DFT results

formula, symmetry, functional, formation energy [eV/atom], measured
NaCl, F-43m, r2SCAN+rVV10, -2.01, "NaCl (Fm-3m): formation enthalpy -411 kJ/mol (298 K, thermochemical table)"
Zr₃NbCuAl, C2, DFT (PBE), -0.17, -
CsCl-type IrGa, -, r2SCAN meta-GGA, -0.43, "formation enthalpy -86.6 kJ/mol (298 K, direct synthesis calorimetry)"
WAs₂Te₂, P3m1, r2SCAN+rVV10, -0.04, -
BiTeI (bismuth telluroiodide), C2/m, r2SCAN+D4, -0.38, "BiTeI (P3m1): formation enthalpy -82.58 kJ/mol (298 K, EMF data of Aliev and Babanly 2008)"
SrPb2I6, P-31m, r2SCAN+rVV10, -1.13, -
PbO (lead(II) oxide), P2₁3, r2SCAN+rVV10, -1.22, "PbO (litharge, P4/nmm): formation enthalpy -219 kJ/mol (298 K)"
RuBi4I2, I4/m, rev-vdW-DF2, -0.18, -